Computed values

- monoclinic In4S3Se3 in P2/m: r²SCAN+rVV10 atomic volume 24 A^3/atom
- rhombohedral HfV3N4 in R-3m: GGA-PBEsol atomic volume 9 A^3/atom
- V3IrPd2 in Pmma: GGA-PBE atomic volume 14 A^3/atom
- L10 PdNi: GGA-PBEsol atomic volume 13 A^3/atom
- monoclinic CoPdNi2Ge4 in Pm: GGA-PBE atomic volume 14 A^3/atom
- hexagonal Na2MnGe3O9 in P63/m: PBE+U atomic volume 13 A^3/atom
- tetragonal IrMn in P4/mmm, [110] axis strained uniaxially by -1.5%: LDA atomic volume 12 A^3/atom; vs measured: unstrained IrMn (P4/mmm): volume 13.53 Å³/atom (diffraction)
- rhombohedral Ga5PAs4 in R3m, (0001) biaxial strain, ε = +0.5%: SevenNet-l3i5 (machine-learned potential) atomic volume 23 A^3/atom